At the PBE0@PBE level, α-quartz O2Si (biaxial ε_∥ = -0.8%, (0001) plane) shows a computed minimum vertical band gap of 8.640 eV. Experimentally, unstrained O2Si (P42/mnm) has an optical gap of 8.75 eV (single crystal, 290 K, optical absorption threshold). At the PET-MAD-S 1.6 (machine-learned potential) level, ordered In0.75Ga0.25As (R3m, rhombohedral) shows a formation energy per atom of -0.4 eV/atom. According to PBE, YHf2Nb (Pmm2) has a lowest ω_opt(Γ) (< 0 if imaginary) of 55.55 1/cm. At the PET-OMAD-S (machine-learned potential) level, L12 AuCu3 (Pm-3m) shows a lowest ω_opt(Γ) (< 0 if imaginary) of 116.3 1/cm. At the PBE level, GeNiPtSi (Pm, monoclinic) shows a density of states within about 0.2 eV of the Fermi energy of 0.307 states/eV per atom. According to Stillinger-Weber (force field), an atomically thin sheet of ordered W0.5Mo0.5Te2 (strained -2% along both in-plane axes) (remark: without LO-TO splitting) has a highest phonon wavenumber at q = 0 (without LO–TO splitting) of 315 1/cm. According to PBE, Mg2SnGeN4 (Pc) (+2% biaxial strain in the (001) plane) has an electron effective mass m* of 0.20 m_e. At the MACE-MPA-0 (machine-learned potential) level, ordered PbZr0.5Ti0.5O3 (P4mm, tetragonal) (under uniaxial strain of -1% in the [100] direction) shows a cell volume per atom of 15 Å³ per atom. According to PBE, tetragonal BaO3Ti (P4mm, tetragonal) (biaxial ε_∥ = +2.4%, (110) plane) has a lattice constant a of 4.012 Å, a cell length c of 4.304 Å, a ρ of 5.594 g/cm^3, an average distance from each atom to its closest neighbor of 2.087 Å, a minimum distance from Ba to its nearest neighbors of 2.803 Å and a largest Ba–ligand distance in the first coordination shell of 3.075 Å. In the lab, unstrained BaO3Ti (P4mm) shows a density of 6.017 g/cm³. In the lab, unstrained BaO3Ti (tetragonal, P4mm) shows a = 3.995, c = 4.034 Å (298 K). According to PBE, ordered HgS0.6Se0.4 (R3m, rhombohedral) has a formation energy per atom of -0.1 eV/atom. At the PW91 level, BrCl2Na3 (I4/mmm, tetragonal) (remark: without LO-TO splitting) shows a highest phonon wavenumber at q = 0 (without LO–TO splitting) of 176 1/cm. According to MACE-MPA-0+D3(BJ) (machine-learned potential), Na2Li2TeSe3 (P3m1) has a cell volume per atom of 23 Å³ per atom. According to PET-OMat-S (machine-learned potential), RuNiSi4 (P4/mmm) has a G_H of 45.31 GPa, a Young's modulus (Voigt–Reuss–Hill average) of 123.7 GPa, a c11 of 218.1 GPa, a c12 of 100.7 GPa, a c13 of 131.7 GPa and a c33 of 207.1 GPa. At the PBEsol level, an atomically thin sheet of Cl4CuFe shows a vacuum work function of 6.1 eV. According to PBE, ordered Mg0.375Cd0.25Zn0.375O (P3m1, trigonal) (under uniaxial strain of -1.5% in the [1-100] direction) has an electron effective mass m* of 0.19 m_e. According to SevenNet-0 (machine-learned potential), AlNbO4 (P-4m2, tetragonal) has a cell volume per atom of 10 Å³ per atom.